Simulation summary

With PBE0@PBE, we obtain for MgZn5O6 (R3) a theoretical minimum direct energy gap of 3.718 eV.
With PBE, we obtain for Pb5CdTe6 (C2/m) (+4.5% uniaxial strain along [010]) a theoretical minimum direct energy gap of 0.860 eV.
With HSEsol, we obtain for ZrSn3S8 (R-3m) a theoretical minimum direct energy gap of 1.515 eV.
Calculations on MgCd3O4 (P3m1) (-1% uniaxial strain along [0001]) with LDA (remark: doubtful: the gap is so narrow that the bands may be crossed or inverted) yield a theoretical minimum direct energy gap of 0.085 eV.
Calculations on InGaO3 (R3c) (-1.5% biaxial strain in the (0001) plane) with HSE06@PBE yield a theoretical minimum direct energy gap of 3.477 eV. As measured, unstrained InGaO3 (β-Ga2O3 type, C2/m) has a band gap of 3.3 eV (approximate).
With PBE0@PBE, we obtain for ordered Ge0.5Si0.5O2 (Pmma) a theoretical minimum direct energy gap of 6.853 eV.
With LAK, we obtain for Sr2InTaO6 (P21/c) a theoretical minimum direct energy gap of 5.158 eV. Measurements on it find a band gap of 3.84 eV (powder, diffuse reflectance).
Calculations on tetragonal BaTiO3 (P4mm) (-3.6% biaxial strain in the (001) plane) with HSE03 yield a theoretical minimum direct energy gap of 3.995 eV. Experiment gives unstrained BaTiO3 (P4mm) a smallest direct gap of 3.05 eV (298 K, optical absorption).
Calculations on ordered Sr0.5Ca0.5TiO3 (Cmcm) (+2% biaxial strain in the (001) plane) with PBE0 yield a theoretical minimum direct energy gap of 4.171 eV.
Calculations on wurtzite InAs with rSCAN (remark: doubtful: the gap is so narrow that the bands may be crossed or inverted) yield a theoretical minimum direct energy gap of 0.144 eV. As measured, InAs (wurtzite, P63mc) has a band gap of 0.44 eV (nanostructure, 300 K, polarized photocurrent spectroscopy).
Calculations on PbTiO2S (P4mm) (at 5 GPa) with HSE06 yield a theoretical minimum direct energy gap of 2.120 eV.
Calculations on anatase-type ZrO2 with PBE yield a theoretical minimum direct energy gap of 4.221 eV. As measured, ZrO2 (monoclinic, P21/c) has a smallest direct gap of 5.3 eV (electron energy loss spectroscopy).
Calculations on an ultrathin sheet of O3I with PBE yield a theoretical minimum direct energy gap of 1.946 eV.
Calculations on SrSi6N8 (Imm2) (-4.5% uniaxial strain along [001]) with HSE06@PBE yield a theoretical minimum direct energy gap of 5.068 eV.
With HSE06@PBE, we obtain for Zn2SSe (P3m1) (+1.5% biaxial strain in the (0001) plane) a theoretical minimum direct energy gap of 2.532 eV.
Calculations on h-BN (P63/mmc) (+1.5% biaxial strain in the (0001) plane) with non-SCC DFTB+LJ (tight binding) yield a theoretical minimum direct energy gap of 3.377 eV. Measurements on BN (hexagonal (layered), P63/mmc) find a smallest direct gap of 6.42 eV (film, 300 K, photocurrent excitation spectroscopy).
With optB88-vdW, we obtain for TaNb2BiO10 (Amm2) a theoretical minimum direct energy gap of 1.522 eV.
Calculations on SiCN2H5BrCl2 (Pmm2) (at 1.5 GPa) with HSE06@PBE yield a theoretical minimum direct energy gap of 1.561 eV.
With WC, we obtain for ordered Mg0.5Zn0.5Se (P-4m2) a theoretical minimum direct energy gap of 1.708 eV.
Calculations on ZrSn2GeSi2N8 (Pm) (-4.5% uniaxial strain along [001]) with HSE06 yield a theoretical minimum direct energy gap of 2.726 eV.
Calculations on anatase (TiO2) with PBEsol+D3(BJ) yield a theoretical minimum direct energy gap of 2.453 eV. When it is measured, the smallest direct gap is 3.5 eV (anatase).
Calculations on ScGe2SbTe5 (P3m1) with HSE06 yield a theoretical minimum direct energy gap of 0.661 eV.
With PBE, we obtain for GeTiO4 (P-42_1m) (+1.6% biaxial strain in the (001) plane) a theoretical minimum direct energy gap of 1.510 eV.
Calculations on HfSSe (C2/m) (+0.75% shear strain between [010] and [001]) with HSE06@PBE yield a theoretical minimum direct energy gap of 1.237 eV.